Benchmark for LaIrSi (P213)

### Lattice constant a
| source | value | notes |
|---|---|---|
| expt. | 6.377 Å | cubic LaIrSi type, X-ray powder diffraction |
| expt. | 6.363 Å | - |
| DFT-r2SCAN | 6.413 Å | calculated |

### Debye temperature
| source | value | notes |
|---|---|---|
| expt. | 205 K | polycrystal, calorimetric, T^3 term of the low-temperature heat capacity |
| DFT-r2SCAN | 193 K | calculated |